Computed values

| compound | symmetry | system | functional | average volume per atom [A^3/atom] | lab value |
|---|---|---|---|---|---|
| Ba7VO16 | Cm | - | PBE0 | 16.5 | - |
| PtGe15Te8Se8 | P1 | - | r²SCAN | 25.7 | - |
| Ti2Ge3 | Fmmm | - | r²SCAN | 16.4 | - |
| Ni2YB2 | C2/c | - | r²SCAN | 12.0 | - |
| Sr2V5O9 | P4/mmm | - | PBEsol | 10.6 | - |
| Co5Ta3 | Cmcm | - | r²SCAN | 13.3 | - |
| ThSiS | I4/mmm | no spin | r²SCAN | 21.9 | - |
| PbPd2La2 | P4/mbm | - | r²SCAN | 25.3 | volume = 24.87 Å³/atom (diffraction) |
| gadolinium oxyorthosilicate | P21/c | - | r²SCAN | 12.9 | - |
| SnNi2Gd2 | Immm | - | r2SCAN+rVV10 | 20.0 | - |
| AuHoTeS | P3m1 | - | r2SCAN+rVV10 | 26.4 | - |
| AuNiZr | Pnma | - | r²SCAN | 16.6 | - |